Simulation summary

Sn3SiGe2 (space group Imm2) by LDA (remark: doubtful) => density of states N(E) averaged over approximately EF ± 0.2 eV 0.056 states/eV per atom
α-zirconium (space group No. 194), under 8 GPa by PW91 => density of states N(E) averaged over approximately EF ± 0.2 eV 0.999 states/eV per atom, Fermi velocity averaged over the Fermi surface 3.697 10⁵ m/s, intraband plasma frequency ωp (isotropic average) 4.692 eV, intraband plasma energy for polarisation parallel to the basal plane 4.403 eV, ωp ∥ c 5.221 eV, (ρλ)_avg over directions 10.44 10⁻¹⁶ Ω m²
IrAu (space group No. 221) by r2SCAN => density of states N(E) averaged over approximately EF ± 0.2 eV 0.874 states/eV per atom, spin polarisation in the vicinity of the Fermi level -7.89 %, maximum site-projected spin moment 0.928 μ_B
maldonite (Au₂Bi), under 1.5 GPa by PBE => density of states N(E) averaged over approximately EF ± 0.2 eV 0.227 states/eV per atom
titanium nitride (space group No. 225), at the lattice parameters of HfN by PBEsol => density of states N(E) averaged over approximately EF ± 0.2 eV 0.540 states/eV per atom, Fermi velocity averaged over the Fermi surface 5.832 10⁵ m/s, Hill-averaged shear modulus GH 106.6 GPa, VRH Young's modulus 244.2 GPa, elastic tensor component C11 214.3 GPa, elastic tensor component C12 64.89 GPa [observed: unstrained TiN (Fm-3m): shear modulus 176.2 GPa, Young's modulus 350 GPa; unstrained TiN (cubic, Fm-3m): C11 625 GPa, C12 165 GPa]
BaMn₂Sb₂ (space group No. 139), uniaxially strained by -2.4% along [110] by PBE (remark: not the ground state) => density of states N(E) averaged over approximately EF ± 0.2 eV 0.819 states/eV per atom, spin polarisation in the vicinity of the Fermi level -37.89 %, maximum site-projected spin moment 4.046 μ_B [observed: unstrained BaMn2Sb2 (tetragonal ThCr2Si2-type, I4/mmm): ordered moment 3.83 μB (single crystal, for Mn, 6 K, single-crystal neutron diffraction)]
MgAg₂ (space group No. 227), at the lattice parameters of MgCu₂ by PBE => density of states N(E) averaged over approximately EF ± 0.2 eV 0.422 states/eV per atom
NiAs-type nickel(II) telluride (space group No. 194), -1% equibiaxial strain in (0001) by LDA => density of states N(E) averaged over approximately EF ± 0.2 eV 0.595 states/eV per atom, Fermi velocity averaged over the Fermi surface 4.865 10⁵ m/s, total energy per atom referenced to zero strain 2.168 meV per atom, average in-plane normal stress (+ tensile, − compressive) -2.067 GPa
TiBiFe2O6 (space group R3), +1.5% biaxial strain in the (0001) plane by PBE => density of states N(E) averaged over approximately EF ± 0.2 eV 0.747 states/eV per atom, maximum site-projected spin moment 3.382 μ_B
SbVAs₂Cl₂ (space group No. 187), at the lattice parameters of SbVAs₂Br₂ by LAK => density of states N(E) averaged over approximately EF ± 0.2 eV 0.298 states/eV per atom, spin polarisation in the vicinity of the Fermi level 49.21 %, maximum site-projected spin moment 0.877 μ_B
ReSTe (space group P-6m2) by PBE+D3(BJ) => density of states N(E) averaged over approximately EF ± 0.2 eV 0.848 states/eV per atom
Mn₃Ge (space group No. 194) by PBE (remark: doubtful) => density of states N(E) averaged over approximately EF ± 0.2 eV 0.920 states/eV per atom, spin polarisation in the vicinity of the Fermi level 24.97 %
Ag3Cu3Sn2 (space group Pmm2), +0.75% biaxial strain in the (100) plane by LDA => density of states N(E) averaged over approximately EF ± 0.2 eV 0.267 states/eV per atom, average in-plane normal stress (+ tensile, − compressive) 0.798 GPa
CoNiO2 (space group R-3m), -3.6% biaxial strain in the (0001) plane, other dimensions held by PBE => density of states N(E) averaged over approximately EF ± 0.2 eV 0.549 states/eV per atom, Fermi velocity averaged over the Fermi surface 1.541 10⁵ m/s, spin polarisation in the vicinity of the Fermi level -99.88 %, maximum site-projected spin moment 2.319 μ_B, total energy per atom referenced to zero strain 31.91 meV per atom, average in-plane normal stress (+ tensile, − compressive) -16.37 GPa
TiNbCN (space group R3m) by PBE+D2 => density of states N(E) averaged over approximately EF ± 0.2 eV 0.354 states/eV per atom, Fermi velocity averaged over the Fermi surface 6.158 10⁵ m/s
TaZr₂NbSi₄ (space group No. 47) by PBEsol => density of states N(E) averaged over approximately EF ± 0.2 eV 0.531 states/eV per atom
HfZr₂TiN₄ (space group No. 25), +1.5% [100] uniaxial strain, lateral dimensions fixed by PBE => density of states N(E) averaged over approximately EF ± 0.2 eV 0.377 states/eV per atom, total energy per atom referenced to zero strain 3.367 meV per atom, uniaxial stress (tension positive) 6.284 GPa
FeCoGe2 (space group P21) by PBEsol (remark: doubtful) => density of states N(E) averaged over approximately EF ± 0.2 eV 0.449 states/eV per atom, spin polarisation in the vicinity of the Fermi level -54.04 %
Sr₂TiNbO₆ (space group No. 87), uniaxially strained by +2% along [100] by PW91 => density of states N(E) averaged over approximately EF ± 0.2 eV 0.215 states/eV per atom
CrFeB8 (space group P2/m), -3% uniaxial strain along [100] by PBEsol (remark: doubtful) => density of states N(E) averaged over approximately EF ± 0.2 eV 0.159 states/eV per atom
HfMoSe4 (space group Cmmm) by r2SCAN => density of states N(E) averaged over approximately EF ± 0.2 eV 0.748 states/eV per atom
Co₅Ag₂Cu (space group No. 156), -0.75% equibiaxial strain in (0001) by PBEsol => density of states N(E) averaged over approximately EF ± 0.2 eV 0.817 states/eV per atom, spin polarisation in the vicinity of the Fermi level -59.86 %, maximum site-projected spin moment 1.647 μ_B, total energy per atom referenced to zero strain 1.829 meV per atom, average in-plane normal stress (+ tensile, − compressive) -3.151 GPa
petříčekite (copper diselenide), +1.6% equibiaxial strain in (001) by PBEsol => density of states N(E) averaged over approximately EF ± 0.2 eV 0.480 states/eV per atom, total energy per atom referenced to zero strain 3.642 meV per atom, average in-plane normal stress (+ tensile, − compressive) 1.991 GPa
Ag₅AuSn₂ (space group No. 38) by PBEsol => density of states N(E) averaged over approximately EF ± 0.2 eV 0.268 states/eV per atom